Simulation summary

Compound  Symmetry  System  Functional  Remark  Highest zone-center phonon frequency [cm⁻¹]  measured
anatase HfO$_{2}$  -  -  PBE  without LO-TO splitting  639  HfO2 (P21/c): highest zone-centre phonon = 773 cm⁻¹ (Raman scattering)
Al$_{2}$CuAg  Imm2, orthorhombic  -  PET-OMat-S (machine-learned potential)  without LO-TO splitting  318  -
ZB GaAs  -  under uniaxial strain of -3% in the [001] direction  WC  without LO-TO splitting  269  unstrained GaAs (F-43m): highest zone-centre phonon = 269.1 cm⁻¹ (polycrystal, 295 K, micro-Raman)
PtZrCa$_{2}$O$_{6}$  C2/m, monoclinic  -  PET-OMat-S (machine-learned potential)  without LO-TO splitting  684  -
SnCSi$_{2}$O$_{8}$  P3m1, trigonal  -  MACE-MPA-0+D3(BJ) (machine-learned potential)  without LO-TO splitting  1206  -
Ni3P  Pm-3m  -  LDA  without LO-TO splitting  328  -
diamond cubic Si  Fd$\bar{3}$m, cubic  -  PBEsol  without LO-TO splitting  509  highest zone-centre phonon = 520.9 cm⁻¹ (Raman)
ZnSnO$_{2}$  P2$_{1}$/m, monoclinic  -  PBE+D3(BJ)  without LO-TO splitting  568  -
Hg$_{2}$Zn$_{2}$SeTe$_{3}$  Cm, monoclinic  -  PET-OMAD-S (machine-learned potential)  without LO-TO splitting  176  -
Pt2Si3  P63/mmc  -  PET-MAD-S 1.6 (machine-learned potential)  without LO-TO splitting  336  -
RuTi$_{2}$La$_{3}$O$_{9}$  P4/mmm, tetragonal  -  MACE-MPA-0 (machine-learned potential)  without LO-TO splitting  679  -
HfWO5  Pmn21  -  SevenNet-0+D3(BJ) (machine-learned potential)  without LO-TO splitting  945  -
Ag$_{2}$Sc  I4/mmm, tetragonal  [110] axis strained by +1.5%, remaining dimensions unchanged  PET-OMat-S (machine-learned potential)  without LO-TO splitting  199  -
ZnMgSe$_{2}$  Cmmm, orthorhombic  -  PBE  without LO-TO splitting  297  -
AlBN$_{2}$  P$\bar{4}$m2, tetragonal  -3.6% (001) biaxial strain  PBEsol  without LO-TO splitting  990  -
Sr2HfZrO6  C2/m  -  MACE-MPA-0 (machine-learned potential)  without LO-TO splitting  763  -
Si$_{3}$N$_{4}$  Fd$\bar{3}$m, cubic  using the Ge$_{3}$N$_{4}$ cell parameters  PBEsol  without LO-TO splitting  725  unstrained Si3N4 (beta, P63/m): highest zone-centre phonon = 1045 cm⁻¹ (ceramic, 300 K, micro-Raman)
tetragonal LaOCl  -  -  PBE  without LO-TO splitting  448  -
TaGe$_{2}$  I4/mmm, tetragonal  using the MoGe$_{2}$ cell parameters  PET-OMAD-S (machine-learned potential)  without LO-TO splitting  245  -
Ag$_{2}$CaO$_{2}$  I4$_{1}$/amd, tetragonal  -  r2SCAN  without LO-TO splitting  559  -
AlMoTi$_{2}$  Fm$\bar{3}$m, cubic  -  rev-vdW-DF2  without LO-TO splitting  333  -
InHF2  P4/mmm  -  PBEsol  without LO-TO splitting  1813  -
cubic PbZrO3  Pm-3m  -  PBE  doubtful; without LO-TO splitting  513  -
Sn$_{4}$Au$_{2}$NiCo  C2/m, monoclinic  -  SevenNet-l3i5 (machine-learned potential)  without LO-TO splitting  199  -